Simulation summary

| formula | space group | case | method | remark | result | experimental value |
|---|---|---|---|---|---|---|
| Mn₃Cd₂O₈ | C2/m | - | r2SCAN+U | - | calculated density 5.86 g/cm³; energy relative to competing phases -43 meV per atom | - |
| PtTe | R-3m | - | r2SCAN+rVV10 | - | net transport spin polarization along the majority-spin direction 0.0 % | - |
| MgGeI₄ | P2/m | - | HSE06 | - | computed band gap 3.1 eV | - |
| SbSiTe₃ | R3̄ | - | r2SCAN+D4 | - | net spin moment 0.0 μB per atom | - |
| Tl₃SbS₃ | R3m | - | r²SCAN | - | volume 29 Å³/atom | - |
| Sr2GaNbO6 | I4/m | - | HSE06 | - | volume 12 Å³/atom | - |
| Al₂O₃ | P3̄m1 | - | r2SCAN+rVV10 | - | volume 9 Å³/atom | Al2O3 (R-3c): volume = 8.47 Å³/atom (diffraction) |
| Al₅Sr₅Si₃H₂ | R3m | - | GGA-PBEsol | - | net spin moment 0.0 μB per atom | - |
| NbLaSr₂O₆ | P2₁ | - | r²SCAN | - | calculated density 5.58 g/cm³; energy relative to competing phases 5 meV per atom; cohesive energy of the solid 6.40 eV/atom | - |
| Be₁₆UC₉ | P6₃/mmc | - | r²SCAN | the magnetic order is undecided | net spin moment 0.1 μB per atom | - |
| HfC₂N₄ | C2/m | - | HSE06 | - | computed smallest valence-to-conduction band separation at the same k-point 3.54 eV | - |
| LiMn2CuAs2 | P42/nmc | - | HSE06 | - | computed smallest valence-to-conduction band separation at the same k-point 1.64 eV | - |
| Ga₃MgBa₂ | P6/mmm | - | r²SCAN | - | calculated density 4.50 g/cm³; cohesive energy of the solid 2.78 eV/atom; density of states at the Fermi level 0.606 per eV per atom | - |
| MgF₂ | C2/m | - | r2SCAN+rVV10 | - | static k value 4 | MgF2 (P42/mnm): static permittivity = 5.1 (hundreds of MHz to tens of GHz) |
| MoAsP | Cmc2₁ | - | r2SCAN, at 300 K with vibrations | - | mean atomic volume at T = 300 K (r²SCAN, lattice vibrations included) 15.95 Å³/atom | - |
| PdNa₁₆O₇ | Fm3̄m | gap: G0W0, wavelength: 589, thickness: 500 | r2SCAN with independent particles and G0W0's gap | - | polarization anisotropy of the absorption onset 0.00 eV; linear absorption coefficient at a wavelength of 589 nm 0.00 per μm; maximum theoretical power conversion efficiency (PCE) of a solar absorber layer 500 nm thick 5.1 %; IPA optical dielectric constant 3.65; Vd 4.4 | - |